When Li2AgTaSeS3 in P1 is calculated with DFT-r2SCAN, the harmonic mean of the directional hole effective masses is 2.122 m_e.
We ran DD-RSH-CAM on ilmenite-type MgGeO3 in R-3 (-0.5% uniaxial strain along [1-100]) and found that its theoretical bandgap energy is 7.85 eV. When unstrained MgGeO3 (Pbca) is measured, the optical gap is 5.68 eV (polycrystal, 295 K, diffuse reflectance).